C4H6N8O8 (P21): calculated and measured properties

### Volume
| source | value | notes |
|---|---|---|
| lab | 10.09 Å³/atom | 294 K, diffraction |
| r2SCAN+rVV10 | 9.33 Å³/atom | calculated |